When trigonal zinc hexafluorogermanate (P-31c, trigonal) is calculated with HSE06, the computed bandgap is 7.05 eV.
When tetragonal Ta4RhFe3 (P4/mmm, tetragonal) (applied [100]–[001] shear of +1.5%) is calculated with PBEsol, the average nearest-neighbour interatomic distance is 2.621 Å, the d_min(Fe–first shell) is 2.604 Å and the maximum distance from Fe to its first-shell neighbors is 2.702 Å.
When CaCoCu4O6 (Pmm2) is calculated with MVS, the computed bandgap is 0.00 eV.
We ran HSE06 on cubic Mn3Pt (Pm-3n, cubic) and found that its computed bandgap is 0.00 eV. When Mn3Pt (cubic L1_2, Pm-3m) is measured, the band gap is 0 eV (metallic, no gap).